Task: estimate the HSE06@PBE result for trigonal Na<sub>2</sub>PdC<sub>2</sub> [P-3m1, trigonal].
Answer: computed lowest direct band-gap energy E<sub>dir</sub> 1.716 eV
In the lab, it shows a smallest direct gap of 2.09 eV (powder, diffuse reflectance).

Q: What does hybrid DFT (HSE06) give for tetragonal Lu<sub>2</sub>CH<sub>2</sub> [I-4m2, tetragonal]?
A: The computed lowest direct band-gap energy E<sub>dir</sub> is 2.137 eV.

Task: estimate the hybrid DFT (HSE06) result for trigonal InAl<sub>2</sub>P<sub>3</sub> [P3m1, trigonal] (-3.6% biaxial strain in the (0001) plane).
Answer: computed lowest direct band-gap energy E<sub>dir</sub> 2.549 eV

Q: What does vdW-DF-C09 give for orthorhombic ordered SnS<sub>0.5</sub>Se<sub>0.5</sub> [Pmn2<sub>1</sub>, orthorhombic] (-0.5% uniaxial strain along [001])?
A: The computed lowest direct band-gap energy E<sub>dir</sub> is 1.031 eV.

Task: estimate the GW (G₀W₀@PBE) result for InAlN2 [R-3m].
Answer: computed lowest direct band-gap energy E<sub>dir</sub> 3.283 eV
As measured, Al0.5In0.5N (alloy, wurtzite, P63mc) has an optical gap of 2.56 eV (film, sputtered on sapphire, degenerate n-type 10^20-10^21 cm-3, Burstein-Moss shifted).

Task: estimate the GW (G₀W₀@PBE) result for GaAl2PAs2 [P3m1] (+2% biaxial strain in the (0001) plane, other dimensions held).
Answer: computed lowest direct band-gap energy E<sub>dir</sub> 1.930 eV

Task: estimate the PBEsol+D3 result for MgZn3O4 [Pmm2].
Answer: computed lowest direct band-gap energy E<sub>dir</sub> 1.075 eV
Experimentally, MgZn3O4 (alloy, P63mc) has a band gap of 3.83 eV (film, optical absorption).

Q: What does hybrid DFT (HSE06) give for triclinic ordered Hf<sub>0.25</sub>Ti<sub>0.25</sub>Zr<sub>0.5</sub>O<sub>2</sub> [P-1, triclinic] (+1.5% biaxial strain in the (001) plane)?
A: The computed lowest direct band-gap energy E<sub>dir</sub> is 3.994 eV.

Q: What does DFT (LDA) give for PbBi2SnO6 [R3]?
A: The computed lowest direct band-gap energy E<sub>dir</sub> is 2.243 eV.

Q: What does r2SCANh give for HfSi2GeO8 [P-1] (at 12 GPa)?
A: The computed lowest direct band-gap energy E<sub>dir</sub> is 4.705 eV.

Q: What does HSE06@PBE give for HT-clinoenstatite magnesium metasilicate (+0.75% biaxial strain in the (001) plane)?
A: The computed lowest direct band-gap energy E<sub>dir</sub> is 6.463 eV.
Experiment gives unstrained MgSiO3 (enstatite, Pbca) a band gap of 8.8 eV (300 K, normal-incidence specular reflectance).

Q: What does HSEsol give for trigonal ordered Sn<sub>0.5</sub>Ge<sub>0.5</sub>TiO<sub>4</sub> [P3, trigonal] (at 3 GPa)?
A: The computed lowest direct band-gap energy E<sub>dir</sub> is 5.442 eV.

Q: What does DFT-PBE give for rhombohedral ordered In<sub>0.5</sub>Al<sub>0.5</sub>Sb [R3m, rhombohedral] (at 1.5 GPa)?
A: The computed lowest direct band-gap energy E<sub>dir</sub> is 0.383 eV.

Task: estimate the DFT (r2SCAN) result for tetragonal ordered PbHf<sub>0.5</sub>Ti<sub>0.5</sub>O<sub>3</sub> [P4/mmm, tetragonal].
Answer: computed lowest direct band-gap energy E<sub>dir</sub> 2.019 eV

Q: What does PBE+D3(BJ) give for AgGaCl4 [C2/m]?
A: The computed lowest direct band-gap energy E<sub>dir</sub> is 2.021 eV.

Q: What does r2SCAN+D3(BJ)-ATM give for hexagonal LiNa<sub>2</sub>CuSe<sub>2</sub> [P-6m2, hexagonal]?
A: The computed lowest direct band-gap energy E<sub>dir</sub> is 0.828 eV.

Task: estimate the HSE06@PBE result for monoclinic Li<sub>4</sub>H<sub>3</sub>O<sub>3</sub>I [P2<sub>1</sub>/m, monoclinic] (on the lattice of Li4H3O3Br).
Answer: computed lowest direct band-gap energy E<sub>dir</sub> 5.870 eV

Task: estimate the HSE06@PBE result for Al2AsSb [P3m1] (-3% biaxial strain in the (0001) plane, other dimensions held).
Answer: computed lowest direct band-gap energy E<sub>dir</sub> 1.282 eV

Task: estimate the SCAN result for trigonal Li<sub>2</sub>AgHF<sub>2</sub> [P-3m1, trigonal] (+3% biaxial strain in the (0001) plane).
Answer: computed lowest direct band-gap energy E<sub>dir</sub> 2.590 eV

Task: estimate the DFT (LDA) result for CaB2SnO6 [R-3] (at 3 GPa).
Answer: computed lowest direct band-gap energy E<sub>dir</sub> 4.745 eV

Task: estimate the HSE03 result for tetragonal ordered SrZr<sub>0.5</sub>Ti<sub>0.5</sub>O<sub>3</sub> [P4/mmm, tetragonal].
Answer: computed lowest direct band-gap energy E<sub>dir</sub> 3.471 eV

Q: What does B3LYP give for monoclinic YAl<sub>2</sub>N<sub>3</sub> [Cm, monoclinic]?
A: The computed lowest direct band-gap energy E<sub>dir</sub> is 4.226 eV.

Task: estimate the DFT (LDA) result for rhombohedral ordered Ge<sub>0.4</sub>Si<sub>0.6</sub> [R3m, rhombohedral] (+1% biaxial strain in the (0001) plane).
Answer: computed lowest direct band-gap energy E<sub>dir</sub> 0.676 eV

Task: estimate the hybrid DFT (HSE06) result for Pb2ZrTiO6 [Pmm2].
Answer: computed lowest direct band-gap energy E<sub>dir</sub> 3.700 eV

Task: estimate the hybrid DFT (HSE06) result for tetragonal ordered Ga<sub>0.5</sub>Al<sub>0.5</sub>N [P-4m2, tetragonal].
Answer: computed lowest direct band-gap energy E<sub>dir</sub> 4.094 eV

Task: estimate the DFT-PBE result for tetragonal titania (TiO<sub>2</sub>) [P4<sub>2</sub>/nmc, tetragonal] (on the lattice of HfO2).
Answer: computed lowest direct band-gap energy E<sub>dir</sub> 2.124 eV
As measured, unstrained TiO2 (anatase, I41/amd) has a smallest direct gap of 3.5 eV.

Task: estimate the DFT-PBEsol result for Li2PbHfSe4 [Pmm2] (at 3 GPa) (remark: doubtful: the gap is so narrow that the bands may be crossed or inverted).
Answer: computed lowest direct band-gap energy E<sub>dir</sub> 0.369 eV

Q: What does DFT (LDA) give for cuprite dicopper oxide (+2.4% biaxial strain in the (110) plane, other dimensions held)?
A: The computed lowest direct band-gap energy E<sub>dir</sub> is 0.334 eV.
Measurements on unstrained Cu2O (Pn-3m) find a band gap of 2.2 eV (direct).

Task: estimate the PBE+D3(BJ) result for In2SbI [P63mc].
Answer: computed lowest direct band-gap energy E<sub>dir</sub> 0.898 eV

Q: What does hybrid DFT (HSE06) give for rhombohedral Zn<sub>2</sub>PbGeO<sub>6</sub> [R3, rhombohedral] (on the lattice of Zn2SnGeO6)?
A: The computed lowest direct band-gap energy E<sub>dir</sub> is 2.177 eV.

Task: estimate the HSE06@PBE result for orthorhombic ordered Sn<sub>0.5</sub>Ge<sub>0.5</sub>Se [Pmn2<sub>1</sub>, orthorhombic].
Answer: computed lowest direct band-gap energy E<sub>dir</sub> 1.177 eV

Task: estimate the HSE06@PBE result for a sheet of In3AlGa2Se6 (+1.2% biaxial strain in its plane).
Answer: computed lowest direct band-gap energy E<sub>dir</sub> 2.427 eV